{"compound": "In4GaB2P7", "space_group": "Imm2, no. 44", "system": "+3% biaxial strain parallel to (010)", "method": "PET-MAD-S 1.6+D3(BJ) (machine-learned potential)", "strain energy Es [meV atom⁻¹]": 16.66, "average of the two in-plane principal stresses (tension taken as positive) [GPa]": 4.282}
{"compound": "UFe3B2", "space_group": "P6/mmm, no. 191", "system": "+4.5% biaxial strain parallel to (0001)", "method": "GGA-PBEsol", "electronic density of states near the Fermi level (within about 0.2 eV) [states/eV per atom]": 0.977, "strain energy Es [meV atom⁻¹]": 62.47, "average of the two in-plane principal stresses (tension taken as positive) [GPa]": 19.67}
{"compound": "RbCuF6", "space_group": "R-3, no. 148", "method": "GGA-PBEsol", "remark": "without LO-TO splitting", "highest-frequency Γ mode without LO–TO splitting [1/cm]": 628}
{"compound": "Ag2ZnSnSTe3", "space_group": "Cm, no. 8", "method": "GGA-PBEsol", "atomic volume [Å³ per atom]": 28.7}
{"compound": "Ta2NbMo5", "space_group": "I4/mmm, no. 139", "method": "HSE06 hybrid DFT", "ΔHf [eV/atom]": -0.17}
{"compound": "Fe3As", "space_group": "Pm-3m, no. 221", "method": "SOGGA", "electronic density of states near the Fermi level (within about 0.2 eV) [states/eV per atom]": 1.512, "average band velocity magnitude at EF [10⁵ m/s]": 1.985, "spin polarization near the Fermi level [%]": -33.21, "shear modulus (VRH average) [GPa]": 16.04, "VRH-averaged elastic modulus E [GPa]": 44.88, "elastic modulus C11 [GPa]": 77.99}
{"compound": "Fe3Pt2", "space_group": "P63/mmc", "method": "r2SCAN meta-GGA", "remark": "doubtful: it includes the strain energy of another functional's geometry", "ΔHf [eV/atom]": 0.19}
{"compound": "ScGaSi2", "space_group": "P-3m1, no. 164", "method": "N12", "ΔHf [eV/atom]": -0.44}
{"compound": "Li2MgCl4", "space_group": "Cmmm", "method": "r2SCAN meta-GGA", "CBM effective mass [m_e]": 0.41}
{"compound": "TiRuNi3Al3", "space_group": "Amm2, no. 38", "system": "ε_[100] = -0.8%, uniaxial", "method": "r2SCAN meta-GGA", "atomic volume [Å³ per atom]": 12.5}
{"compound": "In2Ga5Bi7", "space_group": "R3m", "method": "MACE-MPA-0 (machine-learned potential)", "shear modulus (VRH average) [GPa]": 12.90, "VRH-averaged elastic modulus E [GPa]": 34.72, "elastic modulus C11 [GPa]": 58.49, "elastic modulus C12 [GPa]": 27.43, "elastic modulus C13 [GPa]": 25.89, "elastic modulus C33 [GPa]": 62.58}
{"compound": "BeMg3Te4", "space_group": "P-4m2", "method": "HSE06 hybrid DFT", "computed Eg [eV]": 3.17}
{"compound": "Ag7Al", "space_group": "P-1, no. 2", "method": "GGA-PBEsol", "atomic volume [Å³ per atom]": 16.5}
{"compound": "Zr2TiVS8", "space_group": "P-3m1, no. 164", "method": "SevenNet-0+D3(BJ) (machine-learned potential)", "shear modulus (VRH average) [GPa]": 22.81, "VRH-averaged elastic modulus E [GPa]": 57.60, "elastic modulus C11 [GPa]": 116.1, "elastic modulus C12 [GPa]": 29.93, "elastic modulus C13 [GPa]": 13.86, "elastic modulus C33 [GPa]": 50.86}
{"compound": "Ca2Pt2GaSn3", "space_group": "Cm, no. 8", "system": "under 1 GPa", "method": "r2SCAN meta-GGA", "electronic density of states near the Fermi level (within about 0.2 eV) [states/eV per atom]": 0.291}
{"compound": "Rb2MnCl6", "space_group": "Fm-3m, no. 225", "system": "uudd state", "method": "GGA-PBEsol", "mean NN distance [Å]": 2.528}
{"compound": "La2Cd2Ge", "space_group": "Cmcm, no. 63", "system": "ε_[100] = +0.75%, uniaxial", "method": "r2SCAN meta-GGA", "atomic volume [Å³ per atom]": 28.5}
{"compound": "BiVH6", "space_group": "R-3, no. 148", "method": "TASK", "magnetic moment [μ_B/atom]": 0.25}
{"compound": "Y3Sc3Al2N8", "space_group": "R3m, no. 160", "system": "ε_[1-100] = +1.5%, uniaxial", "method": "HISS", "computed Eg [eV]": 1.59}
{"compound": "dolomite CaMgC2O6", "observed": "highest zone-centre phonon = 1441 cm⁻¹ (295 K, Raman)", "method": "GGA-PBEsol", "remark": "without LO-TO splitting", "highest-frequency Γ mode without LO–TO splitting [1/cm]": 1438}
{"compound": "In3P2Sb", "space_group": "I4/mmm", "method": "GGA-PBEsol", "atomic volume [Å³ per atom]": 22.9}
{"compound": "HgSnBi2", "space_group": "P4/mmm, no. 123", "method": "MN15-L", "remark": "doubtful", "electronic density of states near the Fermi level (within about 0.2 eV) [states/eV per atom]": 0.501, "average band velocity magnitude at EF [10⁵ m/s]": 8.386}
{"compound": "Ga8P7Sb", "space_group": "I-42m, no. 121", "system": "ε_biax = +1.6% in the (001) plane, all other strains zero", "method": "r2SCAN meta-GGA", "directional harmonic mean hole mass ⟨1/mh*⟩⁻¹ [m_e]": 0.198, "strain energy Es [meV atom⁻¹]": 5.895, "average of the two in-plane principal stresses (tension taken as positive) [GPa]": 2.842}
{"compound": "Li2CdSiS2Se2", "space_group": "Fmm2", "method": "GW (G₀W₀@HSE06)", "optical absorption threshold at 10 per micron [eV]": 4.772, "optical reflectivity at a wavelength of 589 nm [%]": 13.78, "index of refraction at 589 nm": 2.180, "optical constant k at λ = 589 nm": 0.000, "index of refraction at 193 nm": 2.651, "optical constant k at λ = 193 nm": 0.926}
{"compound": "Eu2Zn2SiGe", "space_group": "P-6m2, no. 187", "method": "GGA-PBEsol", "ΔHf [eV/atom]": -0.60}
{"compound": "CrSCl (chromium thiochloride)", "space_group": "Pmmn, no. 59", "system": "+1% biaxial strain parallel to (001)", "method": "rev-vdW-DF2", "magnetic moment [μ_B/atom]": 1.00}
{"compound": "BaYCu2Pb2", "space_group": "P-3m1, no. 164", "method": "PET-OMat-S (machine-learned potential)", "bulk modulus [GPa]": 46}
{"compound": "CdBe2S2Se", "space_group": "R3m, no. 160", "method": "CAM-B3LYP", "computed minimum direct band gap [eV]": 4.939}
{"compound": "NiTeBr", "space_group": "C2/m, no. 12", "method": "r2SCAN+D3(BJ)", "⟨dNN⟩ (Ni site, 6-fold coordination) [Å]": 2.536}
{"compound": "ZrPtS4", "space_group": "P2/m", "system": "-1% uniaxial strain along [001]", "method": "evGW0@r2SCAN", "computed Eg [eV]": 1.67}
{"compound": "La2Cu2AlInGa4", "space_group": "Pmm2, no. 25", "system": "+0.75% biaxial strain parallel to (100)", "method": "HSE06 hybrid DFT", "electronic density of states near the Fermi level (within about 0.2 eV) [states/eV per atom]": 0.228, "strain energy Es [meV atom⁻¹]": 1.202, "average of the two in-plane principal stresses (tension taken as positive) [GPa]": 1.296}
{"compound": "Sc3Pd2Cu", "space_group": "P-3m1, no. 164", "method": "MACE-MPA-0 (machine-learned potential)", "remark": "without LO-TO splitting", "highest-frequency Γ mode without LO–TO splitting [1/cm]": 186}